Mo2AgYO8 [C2/m, monoclinic] by r²SCAN => ∂Eg/∂p 5.1 meV/GPa, calculated dE_g/d ln V -0.56 eV, calculated logarithmic volume derivative of the minimum direct bandgap -0.56 eV, bulk modulus 109 GPa
TbCsS2 [P63/mmc, hexagonal] by r2SCAN+rVV10 (remark: 4f levels left out) => ∂Eg/∂p -38.1 meV/GPa, calculated dE_g/d ln V 1.81 eV, calculated logarithmic volume derivative of the minimum direct bandgap 2.17 eV, bulk modulus 47.5 GPa
ZnSr2Ge2O7 melilite by r²SCAN => ∂Eg/∂p 34.5 meV/GPa, calculated dE_g/d ln V -2.98 eV, calculated logarithmic volume derivative of the minimum direct bandgap -1.32 eV, bulk modulus 86.5 GPa
Ni2HfSnO6 [R3] by r2SCAN+U => ∂Eg/∂p 18.7 meV/GPa, calculated dE_g/d ln V -3.66 eV, calculated logarithmic volume derivative of the minimum direct bandgap -3.89 eV, d ln M/d ln V 0.10, bulk modulus 195 GPa
VKP2O7 [P21/c, monoclinic] by r2SCAN+U => ∂Eg/∂p 0.2 meV/GPa, calculated dE_g/d ln V -0.01 eV, calculated logarithmic volume derivative of the minimum direct bandgap -0.11 eV, d ln M/d ln V 0.03, bulk modulus 55.1 GPa
K2ZnCr2O8·2H2O [C2/c, monoclinic] by r²SCAN => ∂Eg/∂p -3.3 meV/GPa, calculated dE_g/d ln V 0.10 eV, calculated logarithmic volume derivative of the minimum direct bandgap 0.11 eV, bulk modulus 31.5 GPa
AgRb3S2 [R-3c, rhombohedral] by r2SCAN+rVV10 => ∂Eg/∂p 112 meV/GPa, calculated dE_g/d ln V -2.29 eV, calculated logarithmic volume derivative of the minimum direct bandgap -2.29 eV, bulk modulus 20.5 GPa
BiTeO4 [C2] by r²SCAN => ∂Eg/∂p 23.8 meV/GPa, calculated dE_g/d ln V -1.89 eV, calculated logarithmic volume derivative of the minimum direct bandgap -0.96 eV, bulk modulus 79.5 GPa
K3VMo3O13·2H2O [C2/m, monoclinic] by r²SCAN => ∂Eg/∂p -7.5 meV/GPa, calculated dE_g/d ln V 0.23 eV, calculated logarithmic volume derivative of the minimum direct bandgap 0.23 eV, bulk modulus 30.7 GPa
MgSO4 [F-43m] by r²SCAN => ∂Eg/∂p 47.2 meV/GPa, calculated dE_g/d ln V -3.19 eV, calculated logarithmic volume derivative of the minimum direct bandgap -3.20 eV, bulk modulus 67.7 GPa; vs observed: MgSO4 (Cmcm): bulk modulus 64.11 GPa (neutron powder diffraction to 6.4 GPa at room temperature)
InGeTaO6 [P-31c, trigonal] by r²SCAN => ∂Eg/∂p 47.2 meV/GPa, calculated dE_g/d ln V -8.50 eV, calculated logarithmic volume derivative of the minimum direct bandgap -7.98 eV, bulk modulus 180 GPa
Rb2SiOSe2 [C2/m] by r2SCAN+rVV10 => ∂Eg/∂p 140 meV/GPa, calculated dE_g/d ln V -2.01 eV, calculated logarithmic volume derivative of the minimum direct bandgap -2.18 eV, bulk modulus 14.4 GPa
SrCs2P2O6 [R-3m, rhombohedral] by r²SCAN => ∂Eg/∂p 71.2 meV/GPa, calculated dE_g/d ln V -4.37 eV, calculated logarithmic volume derivative of the minimum direct bandgap -4.73 eV, bulk modulus 61.4 GPa
Mo3Te4Se2 [P-6m2, hexagonal] by r2SCAN+rVV10 => ∂Eg/∂p 45.6 meV/GPa, calculated dE_g/d ln V -1.43 eV, calculated logarithmic volume derivative of the minimum direct bandgap -1.43 eV, bulk modulus 31.4 GPa
IrCrGaO6 [P42nm, tetragonal] by r2SCAN+U => ∂Eg/∂p -2.7 meV/GPa, calculated dE_g/d ln V 0.64 eV, calculated logarithmic volume derivative of the minimum direct bandgap 0.63 eV, d ln M/d ln V 1.19, bulk modulus 232 GPa
MnMg2O3 [Immm, orthorhombic] by r2SCAN+U => ∂Eg/∂p 25.3 meV/GPa, calculated dE_g/d ln V -4.13 eV, calculated logarithmic volume derivative of the minimum direct bandgap -4.52 eV, d ln M/d ln V 0.11, bulk modulus 164 GPa